compound  space group  case  theory  remark  formation energy [eV/atom]  measured
Ta2S5  C2/m  sheet, 1 layer  PET-OMat-S (machine-learned potential)  doubtful: it includes the strain energy of another functional's geometry  -0.9  -
calcium ruthenium trioxide  I4/mcm  -  LDA  doubtful: it includes the strain energy of another functional's geometry  -2.3  -
CdZrCSe  P3m1  -  PW91  doubtful: it includes the strain energy of another functional's geometry  0.0  -
Hf2TiSnO8  P2  -  LDA  -  -3.3  -
alumotantite (aluminum tantalate)  -  -  SevenNet-0+D3(BJ) (machine-learned potential)  -  -3.0  -
ScYAlN3  P3m1  -  MACE-MPA-0 (machine-learned potential)  -  -1.5  -
CuNiTe2  P-3m1  -  PET-OMat-S (machine-learned potential)  -  -0.1  -
AlInGaPSb2  C2221  -  LDA  doubtful: it includes the strain energy of another functional's geometry  -0.2  -
CuSn4  Ccce  -  PBE+D3(BJ)  doubtful: it includes the strain energy of another functional's geometry  0.0  -
W3MoSe4Te4  Cm  -  PET-OMat-S+D3(BJ) (machine-learned potential)  -  -0.3  -
boron nitride  P-6m2  2D sheet, 1 layer thick  LDA  -  -1.5  -
InGaSb2  P3m1  -  MACE-MPA-0 (machine-learned potential)  -  -0.1  -
K3S2O  P3  -  SevenNet-l3i5 (machine-learned potential)  -  -1.0  -
NbWSe4  Cm  2D sheet, 1 layer thick  LDA  doubtful: it includes the strain energy of another functional's geometry  -0.7  -
Ga3Al2P2As3  R3m  -  PET-OMat-S (machine-learned potential)  -  -0.4  -
Pb2FeNbO6  Pmm2  -  PBEsol  not the ground state  -1.8  -
TaNb3As2P2  Cm  -  PBEsol  -  -0.9  -
rutile titanium dioxide  P42/mnm  -  PBE  -  -3.0  formation enthalpy -943.9 kJ/mol (298 K, CODATA review of thermochemical data)
BiSbTe2S  Cm  -  PBE+D3(BJ)  -  -0.2  -
ferroelectric lithium tantalate  R3c  -  LDA  doubtful: it includes the strain energy of another functional's geometry  -3.0  formation enthalpy -1419.2 kJ/mol (hexagonal, 298 K)
TaNb4Ru5  C2/m  -  SevenNet-0 (machine-learned potential)  -  -0.2  -
Pd4Ni2Sn2Ge  Pm  -  TPSS  doubtful: it includes the strain energy of another functional's geometry  -0.4  -
Cd4Te3S  Pm-3m  -  PBEsol  -  -0.3  -
YScAl2N4  Pmm2  -  PBE  doubtful: it includes the strain energy of another functional's geometry  -1.3  -